Calculations on La2Ni3Ge (P-6m2) with MS0 yield a volume of 20 Å³ per atom.
Calculations on rhombohedral AgNi3AuSn (R3m, rhombohedral) with PBEsol+DMFT yield a largest long-lived d-shell local moment in the paramagnetic state of 0.294 μB, a maximum equal-time d-shell moment of 1.003 μB and a quasi-particle mass in units of the bare band mass of 2.004.
With BEEF-vdW, we obtain for hexagonal MoVS2Se2 (P-6m2, hexagonal) (remark: doubtful: it relaxed to a cell whose proportions differ from the given one's by over 8%) a net spin moment of 0.2 μB per atom.
Calculations on tetragonal CaAuAs (I41md, tetragonal) with PET-OMAD-S (machine-learned potential) yield a formation enthalpy of -0.8 eV atom⁻¹.
Calculations on BiSb5WO12 (P1) with DFT-r2SCAN yield a Γ-point frequency of the computational cell's topmost phonon branch of 870.3 cm⁻¹ and an energy relative to the composition-weighted average of Bi6WO12 and Sb6WO12 in their R-3 forms of -0.927 meV per atom.
With DFT-r2SCAN, we obtain for InGa3N4 (Pmm2) a computed smallest direct gap of 1.236 eV. Measurements on In0.25Ga0.75N (alloy, wurtzite, P63mc) find a band gap of 2.71 eV (film, spectroscopic ellipsometry).
Calculations on monoclinic Ag2Ga2S3Te (C2, monoclinic) (-0.75% (010) biaxial strain) with DFT-r2SCAN yield a minimum optical phonon frequency ω_min at the Γ point (imaginary modes negative) of 24.32 cm⁻¹.
With DFT-HSE06, we obtain for monoclinic K2Li4LaAcAs4 (C2/m, monoclinic) a computed smallest direct gap of 1.506 eV.
Calculations on Sc2Fe3Ir (R-3m) with DFT-PBEsol yield a formation enthalpy of -0.5 eV atom⁻¹.
Calculations on rhombohedral Na2SiSeO6 (R3, rhombohedral) with G0W0+BSE yield a ground-state direct-exciton binding energy of 1.592 eV, a lowest dipole-allowed exciton energy of 5.302 eV and a n at 589 nm including e–h interaction of 1.800.
Calculations on orthorhombic PtPd5 (Cmmm, orthorhombic) with DFT-HSE06 yield a minimum optical phonon frequency ω_min at the Γ point (imaginary modes negative) of 100.1 cm⁻¹.
Calculations on orthorhombic HfZr2TiO8 (Cmm2, orthorhombic) with DFT-r2SCAN yield a volume of 12 Å³ per atom.